Computed values

Q: What does PET-OMat-S (machine-learned potential) give for TiSi2C3 in P3m1 (uniaxial [0001] strain of +2%)?
A: The atomic volume is 11.5 A^3/atom.

Task: estimate the GGA-PBEsol result for pyrite-type MgTe2 in Pa-3 (+1.5% biaxial strain in the (111) plane).
Answer: atomic volume 29.1 A^3/atom
As measured, unstrained MgTe2 (Pa-3) has a volume of 28.89 Å³/atom (diffraction).

Q: What does MACE-MPA-0 (machine-learned potential) give for Ti2TaCo6Al3 in Pmm2 (+0.5% biaxial strain in the (001) plane)?
A: The atomic volume is 12.8 A^3/atom.

Q: What does GGA-PBEsol give for K3NaCrCl6 in R-3m (under 2 GPa pressure)?
A: The atomic volume is 25.5 A^3/atom.

Task: estimate the r2SCAN meta-GGA result for InAlN2 in R-3m.
Answer: atomic volume 10.4 A^3/atom

Task: estimate the r2SCAN meta-GGA result for Sr2MgReS6 in Fm-3m.
Answer: atomic volume 22.1 A^3/atom

Task: estimate the PBE+D3(BJ) result for Ti2Pd3AlCl2 in I-4m2.
Answer: atomic volume 18.3 A^3/atom

Task: estimate the GGA-PBE result for Ta2Nb5C7 in C2/m.
Answer: atomic volume 11.2 A^3/atom

Q: What does PET-OMat-S (machine-learned potential) give for wurtzite CuI?
A: The atomic volume is 27.8 A^3/atom.
Measurements on it find a volume of 28.51 Å³/atom (diffraction).

Q: What does GGA-PBEsol give for Ta3VO10 in Pm (+1.5% biaxial strain in the (100) plane)?
A: The atomic volume is 13.6 A^3/atom.

Q: What does AM05 give for V2Si3Ge in Amm2?
A: The atomic volume is 12.9 A^3/atom.

Q: What does MACE-MPA-0 (machine-learned potential) give for NdAuSn in P63mc?
A: The atomic volume is 25.4 A^3/atom.

Task: estimate the EAM (force field) result for PdCo3 in P4/mmm.
Answer: atomic volume 12.2 A^3/atom

Task: estimate the AM05 result for AgTlBi2O7 in I-4m2 (under 2.5 GPa pressure).
Answer: atomic volume 15.1 A^3/atom

Task: estimate the GGA-PBEsol result for W2MoTaN4 in P3m1.
Answer: atomic volume 10.1 A^3/atom

Task: estimate the GGA-PBE result for orthorhombic BaTiO3.
Answer: atomic volume 13.6 A^3/atom
Experimentally, it has a volume of 12.87 Å³/atom (diffraction).

Task: estimate the PET-OMat-S (machine-learned potential) result for Ir4SiPd in P-6m2.
Answer: atomic volume 14.5 A^3/atom

Q: What does PET-OMat-S (machine-learned potential) give for WMoNi2 in Pmm2 (-0.8% (100) biaxial strain)?
A: The atomic volume is 13.1 A^3/atom.

Task: estimate the r2SCAN meta-GGA result for Nb3WC2 in Cm (uniaxial [001] strain of -0.5%).
Answer: atomic volume 13.6 A^3/atom

Q: What does rev-vdW-DF2 give for CsSnBrI2 perovskite in P4/mmm (-0.75% (001) biaxial strain)?
A: The atomic volume is 45.8 A^3/atom.

Q: What does MACE-MPA-0 (machine-learned potential) give for Co2NiSi6 in I4/mmm (uniaxial [100] strain of +1%)?
A: The atomic volume is 13.1 A^3/atom.

Task: estimate the DFT-LDA result for Ge2Sc2S5 in P-3m1.
Answer: atomic volume 19.6 A^3/atom

Task: estimate the PET-MAD-S 1.6+D3(BJ) (machine-learned potential) result for alpha-HgS (-1.5% (10-10) biaxial strain).
Answer: atomic volume 23.6 A^3/atom
In experiments on unstrained HgS (P3221), the volume is 23.55 Å³/atom (diffraction).

Task: estimate the spline MEAM (force field) result for Si-III.
Answer: atomic volume 17.2 A^3/atom
In the lab, it shows a volume of 18.26 Å³/atom (diffraction).